HSE predicts that monoclinic Ta$_{5}$Ti$_{3}$Si$_{8}$ (Cm) has a computed electronic band gap of 0.0 eV.
HSE gives monoclinic Si$_{4}$CGe$_{3}$ (Cm) a computed electronic band gap of 0.0 eV.
r²SCAN gives a film, in (100) orientation, of YMnSiN (roughly 7 angstroms thick, using the ordered phase's crystallographic axes, outermost manganese atoms replaced by cobalt) a computed electronic band gap of 0.0 eV.
r²SCAN predicts that the monoclinic ScInZnSe$_{3}$(010) surface (P2$_{1}$/m) (thickness t = 7.8 Å) has a computed electronic band gap of 1.6 eV.
HSE predicts that the (10-10) surface of ZrCrGe (P-62m) (11.7 Å film) has a computed electronic band gap of 0.0 eV.
Experiment gives bulk RuSi0.5Ge0.5 (alloy, P213) a band gap of 0.2 eV (electrical transport). optB88-vdW gives the monoclinic Ru$_{2}$GeSi(001) surface (P2$_{1}$) (thickness t = 9.5 Å) a computed electronic band gap of 0.0 eV.
r²SCAN gives the tetragonal Cs$_{5}$HF$_{4}$(110) surface (I4/m) (thickness t = 6.7 Å) (remark: doubtful) a computed electronic band gap of 3.0 eV.
Experiment gives LaNbO4 (C2/c) an optical gap of 4.35 eV (from a fit that allows for excitons, at an unstated temperature, by diffuse reflectance, on a powder). HSE gives the (110) surface of LaNbO4 (Cmc21) (7.6 Å film) a computed electronic band gap of 5.0 eV.